| compound | space group | theory | volume per atom [Å³ per atom] | measured |
|---|---|---|---|---|
| In$_4$Ni$_2$Sc$_3$ | P$\bar{6}$ | r²SCAN | 19.2 | - |
| PrMo2Si2C | P4/mmm | r²SCAN | 16.2 | volume = 16.01 Å³/atom (295 K, diffraction) |
| TiCu$_3$LiS$_4$ | Fmm2 | r2SCAN+rVV10 | 17.6 | - |
| PbGaSrH | P3m1 | HSE | 22.9 | - |